paraguanajuatite (Bi$_{2}$Se$_{3}$) was studied in PET-OMat-S+D3(BJ) (machine-learned potential), where its average volume per atom equals 28.3 Å³ per atom. In experiments on it, the volume is 28.38 Å³/atom (diffraction).
SnGe2SeTe2 (P3m1) was studied in DFT (r2SCAN), where its average volume per atom equals 27.9 Å³ per atom.
Pb3ZrNb2O9 (P4mm) (-0.8% uniaxial strain along [001]) was studied in DFT (r2SCAN), where its density of electronic states g(E) within roughly 0.4 eV on either side of the Fermi level equals 0.284 states/eV per atom, its E(ε) − E(0) equals 0.683 meV atom⁻¹ and its uniaxial stress (tension positive) equals -1.898 GPa.
Within DFT-LDA, ScInSi$_{2}$O$_{7}$ (C2) (remark: doubtful: it includes the strain energy of another functional's geometry) is found to have a heat of formation of -3.09 eV atom⁻¹.
CdNi$_{2}$O$_{4}$ (Fd-3m) was studied in DFT (PBEsol), where its lattice parameter along the a axis equals 8.450 Å, its density equals 6.468 g cm⁻³, its mean nearest-neighbour distance equals 1.977 Å and its shortest Ni nearest-neighbor distance equals 1.950 Å.
BN (Fmm2) ([100] axis strained by +2.4%, remaining dimensions unchanged) was studied in GFN1-xTB (tight binding) (remark: doubtful), where its hole eff. mass (directional harmonic avg.) equals 1.405 m0.
Within PET-MAD-S 1.6 (machine-learned potential), B2 WMo (Pm-3m) is found to have a bulk modulus of 219 GPa.
Ni3Fe (R-3m) (-0.5% biaxial strain in the (11-20) plane) was studied in EAM (force field), where its E(ε) − E(0) equals 0.770 meV atom⁻¹ and its average in-plane stress (tensile positive) equals -2.316 GPa.
Within revPBE, Ga6P5As (P-4m2) (+1% uniaxial strain along [100], other dimensions held) is found to have a hole eff. mass (directional harmonic avg.) of 0.203 m0.
Within DFT-LDA, WHfO$_{4}$ (Cmmm) (remark: doubtful: it includes the strain energy of another functional's geometry) is found to have a heat of formation of -2.89 eV atom⁻¹.
Bi$_{2}$FeAlO$_{6}$ (R3) ((0001) plane strained biaxially by +2%, remaining dimensions unchanged) was studied in DFT (PBEsol) (remark: not the ground state), where its largest single-site spin moment (m$_{max}$) equals 3.916 μB and its average in-plane stress (tensile positive) equals 6.981 GPa.
Within SevenNet-l3i5 (machine-learned potential), Mg$_{10}$TlGa (C2) ((001) in-plane biaxial strain of -3%) is found to have an E(ε) − E(0) of 4.947 meV atom⁻¹ and an average in-plane stress (tensile positive) of -1.173 GPa.
Mo2Nb4C3N3 (P3m1) was studied in DFT (PBE), where its density of electronic states g(E) within roughly 0.4 eV on either side of the Fermi level equals 0.338 states/eV per atom.
ScHf$_{5}$ (P-62m) was studied in DFT-LDA (remark: doubtful: it includes the strain energy of another functional's geometry), where its heat of formation equals 0.01 eV atom⁻¹.
hexagonal La$_{2}$O$_{3}$ (P-3m1) ([0001] axis strained by +2%, remaining dimensions unchanged) was studied in PBE+D3(BJ), where its theoretical lowest direct bandgap equals 3.971 eV. In experiments on La2O3 (C-form, Ia-3), the optical gap is 5.6 eV (film, onset of strong absorption, UV absorption edge).
monoclinic HfO$_{2}$ was studied in r²SCAN+D3(BJ), where its heat of formation equals -3.84 eV atom⁻¹. Experiment gives HfO2 (P21/c) a formation enthalpy of -1144.7 kJ/mol, or -3.9547 eV/atom (monoclinic, 298 K).